GeN2OSi [Cc], under biaxial strain of -1.5% in the (010) plane by LDA => mean electron mass 0.48 electron masses
ordered W0.4Mo0.6N [P-6m2], uniaxial [0001] strain of +2.4% by GGA-PBE (remark: doubtful) => density of states at the Fermi level 0.611 states/eV per atom, energy relative to the unstrained cell 9.833 meV/atom
ordered W0.5Mo0.5O3 [Pmc21] by rVV10 (remark: without LO-TO splitting) => top optical phonon 1012 cm⁻¹
CoNiRu2Si8 [Cm], uniaxial [010] strain of +2% by PET-OMat-S (machine-learned potential) => energy relative to the unstrained cell 2.501 meV/atom, uniaxial stress, positive in tension 2.901 GPa
InNSi2 [P63/mmc] by MACE-MPA-0 (machine-learned potential) (remark: doubtful: it relaxed to a cell whose proportions differ from the given one's by over 8%) => lowest optical phonon at the zone centre (negative if imaginary) -411.2 cm⁻¹
Ba2BiTaO6 [Fm-3m] by GGA-PBE => computed band gap 2.65 eV [measured: Ba2BiTaO6 (R-3): band gap 3.2 eV (film, 40 nm, optical absorption)]
1T-S2Zr [P-3m1], with the lattice vectors of ZrSe2 by LDA => computed smallest direct gap 1.466 eV
Si2TiW [Pmc21], uniaxial [001] strain of +2% by MACE-MPA-0 (machine-learned potential) (remark: doubtful: it relaxed to a cell whose proportions differ from the given one's by over 8%) => energy relative to the unstrained cell 1.992 meV/atom, uniaxial stress, positive in tension 2.247 GPa